AgLaO2 [R-3m], (11-20) facet, 3.8 Å film
functional: PBEsol
theoretical bandgap energy: 2.81 eV

Al5GaN6, (10-10) surface slab, about 9 Å thick ({11-20} on the underlying hexagonal axes), with Sc for the outermost Al
functional: HSE06
theoretical bandgap energy: 2.89 eV

corundum-type indium sulfide, (10-11) facet, 5.5 Å film
functional: HSE06@PBE
theoretical bandgap energy: 2.35 eV
measured: bulk In2S3 (I41/amd): band gap 2.12 eV (powder, optical characterisation)

tin dioxide (SnO2) [P3221]
functional: LDA
theoretical bandgap energy: 1.95 eV
measured: SnO2 (phase not stated): band gap 3.6 eV (bulk, approximate)

NbMnAs2, (10-10) surface slab, about 9 Å thick, with Bi for the outermost As
functional: PBE
theoretical bandgap energy: 0.00 eV

CuPt-ordered AlGaAs2 [R3m], (11-20) facet, 6.0 Å film
functional: r2SCAN
theoretical bandgap energy: 0.60 eV

CdAgLi2, (100) surface slab, about 11 Å thick ({110} on the underlying cubic axes)
functional: PBE
theoretical bandgap energy: 0.00 eV

Ti2FeS4 [C2/m], (001) facet, 15.2 Å film
functional: PBE
remark: doubtful
theoretical bandgap energy: 0.00 eV

Sn3La5Cl [P63/mcm]
functional: LDA
theoretical bandgap energy: 0.00 eV

Mo2WSi6 [C222]
functional: HSE06+D3(BJ)
theoretical bandgap energy: 0.41 eV

Hf4Se3S5, isolated sheet
functional: WC
theoretical bandgap energy: 0.60 eV

In3Sb3Se4S2Te3, isolated sheet
functional: PBEsol
theoretical bandgap energy: 0.68 eV